Simulation summary

| Formula | Space group | Case | Functional | Remark | Result | lab value |
|---|---|---|---|---|---|---|
| Al4Pt2Ti | R-3m | - | GGA-PBEsol | - | magnetization M 0.10 μ_B/atom | - |
| Y4Co4Ga | C2/m | - | SevenNet-0 (machine-learned potential) | - | bulk modulus B_0 77 GPa | - |
| TlPtAsO6 | P312 | - | RPA@r2SCAN | - | formation energy per atom -0.98 eV per atom | - |
| In3AlN2As2 | P3m1 | - | HSE | - | cell volume per atom 19.9 Å³ per atom | - |
| rammelsbergite (nickel diarsenide) | Pnnm | +1.5% biaxial strain parallel to (001) | r2SCAN+rVV10 | - | cell volume per atom 16.4 Å³ per atom | unstrained NiAs2 (Pnnm): volume = 16.29 Å³/atom (diffraction) |
| GaRh3 | I4/mmm | - | LDA+SOC | - | calculated bandgap energy 0.00 eV | - |
| LaSrAsSe | C2 | - | HSE | - | cell volume per atom 30.3 Å³ per atom | - |
| LiS8 | Cm | - | GGA-PBEsol | - | cell volume per atom 20.8 Å³ per atom | - |
| AlGaZnSe2TeS | P1 | - | GGA-PBEsol | - | formation energy per atom -0.64 eV per atom | - |
| CdSnGe2As4 | P1 | - | GGA-PBEsol | - | formation energy per atom 0.04 eV per atom | - |
| Ir2TeSeF2 | P3m1 | P3m1 configuration, 25% heteroatomic pairs | LDA | - | calculated bandgap energy 0.00 eV | - |
| C9H6CrO3 (benzene chromium tricarbonyl) | P21/m | pressurized to 2 GPa | LDA | - | calculated bandgap energy 3.13 eV | - |
| ZnSe (zinc selenide) | P42/mnm | +0.75% biaxial strain parallel to (100) | HSE | - | calculated bandgap energy 2.40 eV | unstrained ZnSe (cubic, F-43m): band gap = 2.8 eV |
| AlAsSiS | P3m1 | +1% biaxial strain parallel to (0001) | RS-DDH | - | absorption edge at α = 10 μm⁻¹ 3.161 eV; reflectance (589 nm) 24.16 %; index of refraction at 589 nm 2.933; imaginary refractive index (589 nm) 0.000; index of refraction at 193 nm 2.271; imaginary refractive index (193 nm) 1.942 | - |
| NbAl2BaO6 | I-42m | pressurized to 2 GPa | GGA-PBEsol | - | DOS within ~0.2 eV of E_F 0.579 states/eV per atom | - |
| GaAlFe2K2H12 | C2 | -1.5% biaxial strain parallel to (001) | r²SCAN | - | cell parameter a 12.29 angstrom; unit-cell parameter b 7.328 angstrom; c-axis length 4.314 angstrom; mass density 2.705 g/cc; ⟨d_NN⟩ 1.694 angstrom; minimum distance from Al to its nearest neighbors 1.776 angstrom | - |
| In2AlP2As | Cm | on the lattice of In2GaP2As | r²SCAN | - | harmonic mean of the directional hole effective masses 0.221 m_e | - |
| ordered AlAs0.75Sb0.25 | P-4m2 | - | HSE | - | median ħω of optical transitions 5.017 eV | - |
| Rb2AgYF6 | Fm-3m | - | HSE06+BSE | - | binding energy of the lowest zero-momentum exciton 2.554 eV | - |
| Pt4Ce3Ge2Si2 | Immm | pressurized to 3 GPa | HSE | doubtful: the cells may be in different spin or electronic states, so their differences needn't come from the stated change | DOS within ~0.4 eV of E_F 0.469 states/eV per atom; spin polarization P close to the Fermi level 1.04 % | - |
| ZnWV | P3m1 | - | GGA-PBEsol | - | cell volume per atom 14.1 Å³ per atom | - |
| Sb4Te3 | R-3m | - | r2SCAN+D4 | - | cell volume per atom 32.4 Å³ per atom | - |
| YGaBr6 | Fm-3m | - | HSE | - | calculated minimum direct energy gap 1.982 eV; Hill-averaged shear modulus G_H 16.85 GPa; Young's modulus E in the Hill approximation 43.47 GPa; elastic modulus C11 78.16 GPa; elastic modulus C12 12.70 GPa; elastic modulus C44 10.43 GPa | - |
| Ca3PbSe4 | P4/mmm | - | GGA-PBEsol | - | elastic modulus C13 17.65 GPa; elastic modulus C33 122.0 GPa; elastic modulus C44 21.49 GPa; Poisson's ratio (Voigt–Reuss–Hill average) 0.248; polycrystalline longitudinal elastic wave velocity v_l 4.328 km s⁻¹; transverse elastic wave velocity in the polycrystal 2.504 km s⁻¹ | - |
| Ca4BaTe3Se2 | Cm | -1.2% biaxial strain parallel to (010) | PET-OMat-S (machine-learned potential) | - | ΔE vs. the undeformed cell 2.243 meV per atom; avg. in-plane stress (+ = tension) -0.927 GPa | - |
| PdNiSr2 | P63/mmc | - | GGA-PBEsol | - | cell volume per atom 30.0 Å³ per atom | - |
| HfV2In | P4/mmm | on the lattice of HfZr2In | r2SCAN+SOC | - | DOS within ~0.2 eV of E_F 1.022 states/eV per atom; highest spin magnetic moment among all atomic sites 2.180 Bohr magnetons; max. abs. orbital moment on a single atom 0.050 Bohr magnetons | - |
| Cu2AgFrS2 | C2/m | C2/m configuration, 33% heteroatomic pairs | LC-ωPBE | - | calculated bandgap energy 7.19 eV | - |
| CdZnSi2As4 | I-4 | - | PBEsol+D3 | without LO-TO splitting | maximum zone-center phonon frequency (no LO-TO splitting) 405 1/cm | - |
| HgCdPb2Se4 | I-42m | - | HSE | - | calculated minimum direct energy gap 1.314 eV; harmonic mean of the directional hole effective masses 0.703 m_e | - |
| Mo2TaBC | Pmc21 | - | GGA-PBEsol | - | cell volume per atom 11.4 Å³ per atom | - |
| Au2Ta3 | I4/mmm | - | TM | - | formation energy per atom -0.14 eV per atom | - |